DFT results

Cu$_{2}$Si [Fm$\bar{3}$m]
functional: LDA
compression modulus: 142 GPa

RhCuAl$_{6}$ [Fm$\bar{3}$m]
functional: SCAN
remark: doubtful
DOS near E$_{F}$ (about ±0.2 eV): 0.368 states/eV per atom

Rb$_{2}$TeO$_{2}$F$_{4}$ [C2/m]
functional: r²SCAN
m$_{e}$*: 0.82 m_0

tetragonal BaPbO$_{3}$, (100)-plane biaxial strain: +1%
functional: MACE-MPA-0 (machine-learned potential)
atomic volume: 16.6 Å³/atom
lab value: unstrained BaPbO3 (C2/m): volume 15.47 Å³/atom (diffraction)

CuAgZnSiSTe3 [P1], -0.8% biaxial strain in the (001) plane
functional: HSE06
calculated smallest direct gap: 1.194 eV
total energy per atom referenced to zero strain: 0.670 meV per atom
mean in-plane stress σ$_{∥}$ (positive = tensile): -0.517 GPa

MoRuAg [I4mm]
functional: r²SCAN
atomic volume: 15.8 Å³/atom

VTaGe$_{4}$ [C2/m]
functional: HSE06
frequency of the lowest Γ-point optical mode (negative values denote imaginary frequencies): 133.8 cm⁻¹

LaPt$_{4}$Al$_{3}$ [R$\bar{3}$m], +2.25% biaxial (11$\bar{2}$0) strain at constant perpendicular cell length
functional: rev-vdW-DF2
DOS near E$_{F}$ (about ±0.2 eV): 0.280 states/eV per atom

Ca$_{2}$AlC$_{4}$ [I4/mmm]
functional: SevenNet-0 (machine-learned potential)
remark: without LO-TO splitting
top zone-centre optical mode: 624 cm⁻¹

In$_{4}$Al$_{2}$AsSb$_{5}$ [P3m1], (0001)-plane biaxial strain: +1%
functional: PET-OMat-S (machine-learned potential)
total energy per atom referenced to zero strain: 1.894 meV per atom
mean in-plane stress σ$_{∥}$ (positive = tensile): 0.893 GPa

Mg$_{3}$ZnO$_{4}$ [Cmmm], (001)-plane biaxial strain: +1.2%
functional: HSE06
calculated VBM–CBM gap: 5.10 eV

Mg$_{4}$Te$_{5}$O$_{3}$ [R3]
functional: SCAN
remark: doubtful: it includes the strain energy of another functional's geometry
enthalpy of formation: -1.07 eV/atom

Ta2NiAl3 [P63/mmc]
functional: r²SCAN
enthalpy of formation: -0.53 eV/atom

Mg4ZnO5 [R-3m], at 6 GPa
functional: HSE06
calculated smallest direct gap: 5.581 eV

NiY$_{2}$SiO$_{6}$ [R$\bar{3}$]
functional: HSE06
enthalpy of formation: -3.00 eV/atom

Cr5S4 [I4/m], on the lattice of V5S4
functional: PBEsol
DOS near E$_{F}$ (about ±0.2 eV): 1.102 states/eV per atom
spin polarization ratio near the Fermi energy: 23.87 %
maximum local spin moment: 0.493 Bohr magnetons

Co$_{2}$GeS$_{4}$ [I$\bar{4}$2m], lattice fixed to that of Mn$_{2}$GeS$_{4}$
functional: PBEsol+DMFT
largest long-lived d-shell local moment in the paramagnetic state: 2.645 Bohr magnetons
largest instantaneous d-electron local moment: 2.728 Bohr magnetons

PdAuPtSn2 [P3m1], on the lattice of PdAuNiSn2
functional: r2SCAN+rVV10
DOS near E$_{F}$ (about ±0.2 eV): 0.359 states/eV per atom

CaAu$_{4}$Sb$_{2}$ [R$\bar{3}$m]
functional: r²SCAN
enthalpy of formation: -0.32 eV/atom

PtAu [P4/nmm], 4 + 4 superlattice
functional: WC+SOC
DOS near E$_{F}$ (about ±0.4 eV): 0.801 states/eV per atom

YPdIn [P-62m]
functional: r2SCAN+D3(BJ)
DOS near E$_{F}$ (about ±0.4 eV): 0.567 states/eV per atom

KTlS [P3m1]
functional: r²SCAN
enthalpy of formation: -0.86 eV/atom

polar orthorhombic ZrO$_{2}$
functional: r²SCAN
calculated VBM–CBM gap: 4.40 eV
lab value: ZrO2 (phase not stated): band gap 5.7 eV (approximate)

TaTi$_{3}$ [I4/mmm]
functional: r²SCAN
enthalpy of formation: 0.10 eV/atom

MgHg$_{4}$S$_{4}$Se [R3m], (0001)-plane biaxial strain: -1.6%
functional: r²SCAN
remark: without LO-TO splitting
top zone-centre optical mode: 364 cm⁻¹

MgGeP$_{2}$ [P$\bar{4}$m2], uniaxial [100] strain of -0.5%
functional: PBEsol
frequency of the lowest Γ-point optical mode (negative values denote imaginary frequencies): 89.25 cm⁻¹

Zr$_{3}$ON [R$\bar{3}$]
functional: HISS
calculated VBM–CBM gap: 0.00 eV

BaGa2Ge2 [I4/mmm], on the lattice of BaSn2Ge2
functional: mBEEF
calculated VBM–CBM gap: 0.00 eV

YSc2GaO [P4/mmm]
functional: HSE06
remark: doubtful: it includes the strain energy of another functional's geometry
enthalpy of formation: -1.51 eV/atom

Ca3Mg2Cu2As4 [P-3m1]
functional: PET-OMAD-S (machine-learned potential)
remark: without LO-TO splitting
top zone-centre optical mode: 300 cm⁻¹

NiAs-type NbS, uniaxial [1$\bar{1}$00] strain of -1%
functional: r²SCAN
DOS near E$_{F}$ (about ±0.2 eV): 0.645 states/eV per atom
Fermi-surface average of v$_{F}$: 5.387 10⁵ m/s
total energy per atom referenced to zero strain: 0.773 meV per atom
σ (uniaxial, tension positive): -1.649 GPa

Sn2GeSi9 [P3m1]
functional: SevenNet-l3i5 (machine-learned potential)
atomic volume: 23.0 Å³/atom